First-principles data

- tetragonal CaAgBi2 (P4/nmm, tetragonal): WC calculated bandgap energy 0.0 eV
- cubic Rb2PdH6 (Fm-3m, cubic): GW (G0W0@r2SCAN) calculated bandgap energy 6.2 eV
- triclinic Ag5Cd2 (P-1, triclinic), using the Ag5Zn2 cell parameters: vdW-DF-cx DOS near E_F (about ±0.2 eV) 0.269 states/eV per atom
- monoclinic RbCr5S8 (C2/m, monoclinic): r2SCAN unit-cell edge length a 18.01 Å, b lattice parameter 3.498 Å, c lattice constant 8.769 Å, ρ_calc 3.749 g/cm^3, average nearest-neighbour interatomic distance 2.446 Å, lattice angle β of the conventional cell 105.2 °; vs observed: a = 17.835, b = 3.452, c = 8.654 Å (diffraction, on the paper's own axes)